First-principles data

Crystal, Symmetry, Case, Method, Remark, Result, lab value
fcc Ir, Fm-3m, "Cu substituting for Ir, 1 in 27", GGA-PBE, -, ΔE_sub 0.73 eV, -
CaCl2, Fm-3m, "(111) surface, 15.3 Å film", SCAN, -, EA 2.13 eV, -
TiNbC2, P4/mmm, -, GGA-PBE, -, average DOS within approximately ±0.2 eV of the Fermi level 0.319 states/eV per atom; average band velocity magnitude at EF 6.422 10⁵ m/s, -
CsCl, -, "(001) film, about 14 Å thick, with Tl for the outermost Cs", GGA-PBEsol, -, ionisation energy 6.17 eV, -
ordered W0.5Mo0.5SSe, "Pm, #6", "ultrathin sheet, 1-layer", rev-vdW-DF2, doubtful, ionisation energy 6.10 eV, -
K3SbS4, Cmc21, -, GGA-PBE, -, formation energy per atom -0.91 eV/atom, -
1T-TiTe2, "P-3m1, #164", "ultrathin sheet, 3-layer", PBE+D3(BJ), -, cleaving energy 0.69 J/m2, -
ordered GaSe0.5S0.5, "P6_3mc, #186", -1.5% biaxial strain in the (0001) plane, PBE+D3(BJ), -, cell parameter a 3.625 angstrom; c-axis lattice parameter 15.87 angstrom, -
MgSiAs2(11-20) surface, "P3m1, #156", 4.0-Å-thick slab, GGA-PBEsol, -, calculated min. direct gap 1.488 eV, bulk MgSiAs2 (I-42d): optical gap 1.83 eV (at an unstated temperature)
InScAl2O6(001) surface, "P2_1/c, #14", 5.1-Å-thick slab, SevenNet-l3i5 (machine-learned potential), -, E_surf 0.93 J/m2, -
ordered W0.5Mo0.5Ge0.75Si1.25, "Amm2, #38", "Sn on the W site (Sn_W) (next to 3 Ge and 7 Si), 25% Sn-doped", TPSS, -, average DOS within approximately ±0.4 eV of the Fermi level 0.354 states/eV per atom, -
YCl3, "C2/m, #12", "ultrathin sheet, 1-layer", PBE+D3(BJ), -, cleaving energy 0.16 J/m2, -
ordered In0.5Ga0.5Se, -, "neutral antisite In on the Ga sublattice (In_Ga) in a sheet, 32-site supercell", GGA-PBE, -, ionisation energy 5.90 eV, -
YSc2InN4, P4/mmm, "O substituting for N (next to 2 In and 4 Sc), 1 in 16", vdW-DF-cx, doubtful: it includes the strain energy of another functional's geometry, ΔE_sub -2.58 eV, -
LiTaO3(010) surface, "Cmcm, #63", 15.0-Å-thick slab, GGA-PBEsol, -, electron work function 5.36 eV, -
Ga5AlN6, "R3, #146", -, HSE, -, calculated largest gap near EF 3.589 eV; calculated HOMO-LUMO energy gap ΔEHL 3.589 eV, -